tetragonal In5N2Sb3 (I-4m2); DFT (LDA); DOS near EF (about ±0.2 eV): 0.328 states/eV per atom
cubic Ti4C3N (Pm-3m), -1.5% [001] uniaxial strain; DFT (LDA); DOS near EF (about ±0.2 eV): 0.215 states/eV per atom; strain-induced change in total energy: 4.030 meV/atom; uniaxial stress (+ tensile, − compressive): -9.286 GPa
orthorhombic CuGaO2 (copper(I) gallium oxide) (Cmc21); DFT (LDA); DOS near EF (about ±0.2 eV): 0.384 states/eV per atom
cubic ThB6 (thorium hexaboride) (Pm-3m); WC; DOS near EF (about ±0.2 eV): 0.231 states/eV per atom
tetragonal Pb2TiNbO6 (P4/mmm), in the Pb2TiVO6 lattice; DFT-r2SCAN; DOS near EF (about ±0.2 eV): 0.196 states/eV per atom
rhombohedral InBNSb (R3m), in the InBNAs lattice; DFT (LDA); DOS near EF (about ±0.2 eV): 0.100 states/eV per atom
rhombohedral ordered NiGe0.25Si0.75 (R3); DFT-PBEsol; DOS near EF (about ±0.2 eV): 0.338 states/eV per atom
trigonal MnNbAs2 (P-3m1), ε_biax = +2% in the (0001) plane; DFT-PBE (remark: doubtful: it relaxed to a cell whose proportions differ from the given one's by over 8%); DOS near EF (about ±0.2 eV): 0.505 states/eV per atom; mean magnitude of the group velocity on the Fermi surface: 3.494 10⁵ m/s; spin polarisation of the electronic states near the Fermi level: -32.06 %; largest single-site spin moment (m_max): 3.672 μB; strain-induced change in total energy: 5.184 meV/atom; average of the two in-plane principal stresses (tension taken as positive): 2.557 GPa
rhombohedral CoFe (R-3m), relaxed from R-3m; DFT-PBE; DOS near EF (about ±0.2 eV): 1.047 states/eV per atom; spin polarisation of the electronic states near the Fermi level: -62.24 %; largest single-site spin moment (m_max): 2.501 μB [experiment: CoFe (Pm-3m): ordered moment 2.8 μB (for Fe, ordered alloy, approximate, neutron diffraction and magnetization)]
tetragonal TaTiRu2 (P4/mmm), shear strain of +4.5% between the [110] and [001] directions; DFT-PBEsol (remark: doubtful); DOS near EF (about ±0.2 eV): 0.854 states/eV per atom
HfVO4 (Cmmm), +1.5% uniaxial strain along [001]; DFT-PBEsol; DOS near EF (about ±0.2 eV): 0.543 states/eV per atom; spin polarisation of the electronic states near the Fermi level: 99.99 %; largest single-site spin moment (m_max): 1.018 μB; strain-induced change in total energy: 2.078 meV/atom; uniaxial stress (+ tensile, − compressive): 4.444 GPa
cubic Nb6PtAl (Pm-3); DFT-PBE (remark: doubtful); DOS near EF (about ±0.2 eV): 1.482 states/eV per atom
hexagonal ordered CuTe0.5Se0.5 (P-6m2); RPBE+D3; DOS near EF (about ±0.2 eV): 0.579 states/eV per atom
η2-AlCu (C2/m); DFT-PBEsol; DOS near EF (about ±0.2 eV): 0.215 states/eV per atom
cubic Co (cobalt metal) (Fm-3m); DFT (LDA) (remark: doubtful); DOS near EF (about ±0.2 eV): 1.302 states/eV per atom; spin polarisation of the electronic states near the Fermi level: -49.83 %; C44: 183.5 GPa; Voigt-Reuss-Hill Poisson ratio ν_VRH: 0.297; longitudinal wave velocity of the polycrystalline aggregate: 6.722 km/s [experiment: C44 92 GPa (298 K), Poisson's ratio 0.337 (β (fcc), 298 K); Co (P63/mmc): longitudinal speed of sound 5.88 km/s (293 K)]
Pt3Zn3Sn2 (Pm); DFT-PBEsol; DOS near EF (about ±0.2 eV): 0.323 states/eV per atom
trigonal Sn2C3Si3 (P3m1), at a pressure of 2 GPa; optB86b-vdW; DOS near EF (about ±0.2 eV): 0.084 states/eV per atom
cubic Al3Fe (Pm-3m); DFT-PBEsol (remark: doubtful); DOS near EF (about ±0.2 eV): 0.767 states/eV per atom; mean magnitude of the group velocity on the Fermi surface: 3.631 10⁵ m/s
rhombohedral In2NP (R3m), in the In2NAs lattice; DFT-PBE; DOS near EF (about ±0.2 eV): 0.149 states/eV per atom
monoclinic WTi3Si4 (Pm); DFT (LDA); DOS near EF (about ±0.2 eV): 0.594 states/eV per atom
trigonal AuInS2 (P3m1); PBE+D3(BJ); DOS near EF (about ±0.2 eV): 0.176 states/eV per atom; mean magnitude of the group velocity on the Fermi surface: 3.643 10⁵ m/s
trigonal Li3Ag3PAs (P3m1), uniaxial [0001] strain of +1%, laterally clamped; DFT-PBEsol; DOS near EF (about ±0.2 eV): 0.050 states/eV per atom; strain-induced change in total energy: 0.568 meV/atom; uniaxial stress (+ tensile, − compressive): 1.099 GPa
monoclinic Hf3ZrC2N2 (C2/m), ε_biax = +2.4% in the (001) plane; LDA (VWN); DOS near EF (about ±0.2 eV): 0.250 states/eV per atom
MnFePd2 (I-4m2); DFT-PBEsol; DOS near EF (about ±0.2 eV): 0.709 states/eV per atom; mean magnitude of the group velocity on the Fermi surface: 2.937 10⁵ m/s; spin polarisation of the electronic states near the Fermi level: 51.46 %; largest single-site spin moment (m_max): 3.459 μB
RuCoAl2 (P4/mmm), +6.75% shear strain between [110] and [001]; DFT-r2SCAN; DOS near EF (about ±0.2 eV): 0.470 states/eV per atom; mean magnitude of the group velocity on the Fermi surface: 4.598 10⁵ m/s; strain-induced change in total energy: 24.15 meV/atom; shear stress τ: 9.334 GPa
tetragonal RuNiAl2 (P4/mmm), +2% (110) biaxial strain, out-of-plane dimension fixed; DFT-PBE; DOS near EF (about ±0.2 eV): 0.361 states/eV per atom; mean magnitude of the group velocity on the Fermi surface: 5.168 10⁵ m/s
tetragonal Cu2ZnPbS4 (I-4); DFT (LDA) (remark: doubtful); DOS near EF (about ±0.2 eV): 0.238 states/eV per atom
rhombohedral Sc2InHf2N5 (R-3m), at a pressure of 12 GPa; DFT-r2SCAN; DOS near EF (about ±0.2 eV): 0.035 states/eV per atom
orthorhombic FeNiB2 (Amm2), -1.2% [010] uniaxial strain; DFT (LDA); DOS near EF (about ±0.2 eV): 0.488 states/eV per atom; mean magnitude of the group velocity on the Fermi surface: 2.330 10⁵ m/s; spin polarisation of the electronic states near the Fermi level: -0.70 %; largest single-site spin moment (m_max): 0.427 μB; strain-induced change in total energy: 0.787 meV/atom; uniaxial stress (+ tensile, − compressive): -2.966 GPa
ZrAl3-type Pd3In, initial structure: I4/mmm, variant 1; DFT-r2SCAN (remark: doubtful); DOS near EF (about ±0.2 eV): 0.270 states/eV per atom
trigonal MnFeCo4Ni2 (P3m1); DFT-PBEsol; DOS near EF (about ±0.2 eV): 1.143 states/eV per atom; spin polarisation of the electronic states near the Fermi level: -27.78 %; largest single-site spin moment (m_max): 2.234 μB
C54 titanium disilicide, +2% [001] uniaxial strain; DFT-PBE; DOS near EF (about ±0.2 eV): 0.388 states/eV per atom; uniaxial stress (+ tensile, − compressive): 7.182 GPa